Simulation summary

Task: estimate the MACE-MPA-0 (machine-learned potential) result for Sr2LaTaO6 (space group #25) (2 GPa).
Answer: volume per atom 17 Å^3/atom

Q: What does DFT (PBE) give for rock salt HfN (space group #225)?
A: The bulk modulus is 272 GPa.
As measured, it has a bulk modulus of 306 GPa (rock salt, from single-crystal elastic constants).

Q: What does DFT (PBEsol) give for hexagonal InGaO3 (space group #194) (-2% (0001) biaxial strain)?
A: The volume per atom is 11 Å^3/atom.
Experiment gives unstrained InGaO3 (P63/mmc) a volume of 11.42 Å³/atom (diffraction).

Task: estimate the HSEsol result for LuScAl4O8 (space group C2/m).
Answer: calculated bandgap energy 0.0 eV

Task: estimate the DFT (PBE) result for CuInF4 (space group #65).
Answer: lattice parameter a 6.918 Å, length of lattice vector b 7.541 Å, c lattice constant 3.374 Å, volumetric mass density 4.799 g/cm3, average nearest-neighbor distance 2.144 Å and shortest bond length from Cu to its first coordination sphere 2.154 Å

Task: estimate the DFT (PBEsol) result for Si4GeC3 (space group #215) (+1% uniaxial strain parallel to [111]) (remark: doubtful).
Answer: D(E) averaged from about 0.2 eV below to about 0.2 eV above EF 0.114 states/eV per atom

Task: estimate the SevenNet-0 (machine-learned potential) result for YFeO3 (space group Pm-3m) (remark: without LO-TO splitting).
Answer: highest-frequency Γ mode without LO–TO splitting 730 cm^-1

Q: What does r2SCAN meta-GGA give for PbPdS2 (space group #74) (2 GPa)?
A: The distance from palladium to the furthest atom in its first coordination sphere is 2.330 Å and the ΔV/V0 is -4.362 %.